Calculated properties

Q: What does r2SCAN give for OZr$_6$ (space group P$\bar{3}$1m)?
A: The volume is 20.5 Å³ per atom.

Q: What does r2SCAN give for Cu$_2$GdO$_2$ScSe$_2$ (space group P4mm)?
A: The volume is 15.8 Å³ per atom.

Task: estimate the r2SCAN result for AgCaO$_2$ (space group Pmma).
Answer: volume 13.3 Å³ per atom

Task: estimate the r2SCAN+U result for Ag2NiCl4 (space group Cmmm).
Answer: volume 23.0 Å³ per atom

Task: estimate the r2SCAN result for Al$_2$CuY$_6$ (space group P4$_2$/mnm).
Answer: volume 26.3 Å³ per atom

Task: estimate the r2SCAN result for In$_{16}$Pt$_7$Tb$_2$ (space group Cmmm).
Answer: volume 21.7 Å³ per atom

Task: estimate the r2SCAN result for FeTaV (space group Imma).
Answer: volume 14.0 Å³ per atom

Q: What does r2SCAN give for manganese aluminum (space group Pnma)?
A: The volume is 14.0 Å³ per atom.

Task: estimate the r2SCAN result for CoFeRuV (space group Pmmm).
Answer: volume 12.6 Å³ per atom

Q: What does r2SCAN give for BaCa$_2$Si$_6$ (space group Immm)?
A: The volume is 23.4 Å³ per atom.

Task: estimate the r2SCAN+rVV10 result for Au$_2$La$_6$NP (space group P2$_1$/c).
Answer: volume 28.0 Å³ per atom

Q: What does r2SCAN give for Ca$_2$In$_8$Rh (space group P4/mmm)?
A: The volume is 24.1 Å³ per atom.

Q: What does r2SCAN give for Ag$_3$Cu$_2$Pd$_2$ (space group Cmmm)?
A: The volume is 15.0 Å³ per atom.

Q: What does r2SCAN give for IMgO$_6$Tl (space group P312)?
A: The volume is 12.1 Å³ per atom.

Task: estimate the r2SCAN+rVV10 result for C10H9I3N2 (space group P-1).
Answer: volume 13.7 Å³ per atom
In the lab, C10H9I3N2 (P-1) shows a volume of 14.05 Å³/atom (100 K, diffraction).

Task: estimate the r2SCAN result for HfMg$_4$N$_8$Ta$_3$ (space group R$\bar{3}$m).
Answer: volume 10.6 Å³ per atom

Task: estimate the r2SCAN+U result for Ba$_3$O$_8$Ti$_2$V (space group P$\bar{3}$m1).
Answer: volume 15.6 Å³ per atom

Task: estimate the r2SCAN+rVV10 result for C$_{12}$H$_{20}$MgN$_2$ (space group P$\bar{1}$).
Answer: volume 8.7 Å³ per atom

Q: What does r2SCAN+rVV10 give for LaMnSe$_3$ (space group P2$_1$/c)?
A: The volume is 26.5 Å³ per atom.

Task: estimate the r2SCAN result for O$_9$P$_3$Ru (space group P2$_1$/c).
Answer: volume 15.1 Å³ per atom

Q: What does r2SCAN give for Ag$_4$Ti$_3$ (space group I4/mmm)?
A: The volume is 16.9 Å³ per atom.

Q: What does r2SCAN+rVV10 give for BaAl2Te4 (space group I4/m)?
A: The volume is 34.5 Å³ per atom.
When BaAl2Te4 (P4/nbm) is measured, the volume is 34.77 Å³/atom (diffraction).

Task: estimate the r2SCAN result for CuK$_2$O$_{10}$Si$_4$ (space group P2$_1$/m).
Answer: volume 14.1 Å³ per atom
In the lab, it shows a volume of 14.14 Å³/atom (diffraction).

Q: What does r2SCAN+U give for F$_6$Ni$_2$Sr (space group P$\bar{3}$1m)?
A: The volume is 13.9 Å³ per atom.

Task: estimate the r2SCAN+rVV10 result for BiMgRbTe$_3$ (space group P2$_1$/m).
Answer: volume 37.9 Å³ per atom

Q: What does r2SCAN give for Fe$_{21}$P$_6$W$_2$ (space group Fm$\bar{3}$m)?
A: The volume is 11.6 Å³ per atom.

Task: estimate the r2SCAN result for Ca2AsPO7 (space group Cm).
Answer: volume 13.7 Å³ per atom

Q: What does r2SCAN give for HfIn$_5$Ti$_6$ (space group Immm)?
A: The volume is 19.4 Å³ per atom.

Q: What does r2SCAN give for MgPd14Cu (space group Amm2)?
A: The volume is 14.8 Å³ per atom.

Q: What does r2SCAN give for Cu$_2$InSe$_3$ (space group Cc)?
A: The volume is 23.0 Å³ per atom.

Task: estimate the r2SCAN result for BaCaSn$_6$ (space group P$\bar{6}$m2).
Answer: volume 30.0 Å³ per atom

Task: estimate the r2SCAN result for Cs3TcF7 (space group P4/mbm).
Answer: volume 20.7 Å³ per atom